| Crystal | Space group | System | Theory | Remark | Result | expt. |
|---|---|---|---|---|---|---|
| monoclinic Hg<sub>2</sub>Zn<sub>3</sub>S<sub>2</sub>Te<sub>3</sub> | Cm, No. 8 | neutral vacant sulfur site (next to 4 Hg), supercell of 30 atoms | r2SCAN | doubtful | cell spin magnetic moment 0.222 μB; largest single-site spin moment (m<sub>max</sub>) 0.021 μB | - |
| Hf2ZrC3 | P-3m1 | neutral Zr-on-Hf antisite, 24-atom cell, from the pure elements | PBEsol | - | defect formation energy 0.2 eV | - |
| orthorhombic CrAlO<sub>2</sub>Cl<sub>2</sub> | Pmm2, No. 25 | ultrathin sheet, number of layers: 1 | PBE | doubtful | electron affinity χ 4.7 eV | - |
| cubic copper | Fm-3m, No. 225 | - | PBEsol | - | mean atomic volume 11 Å³ per atom | volume = 11.81 Å³/atom (diffraction) |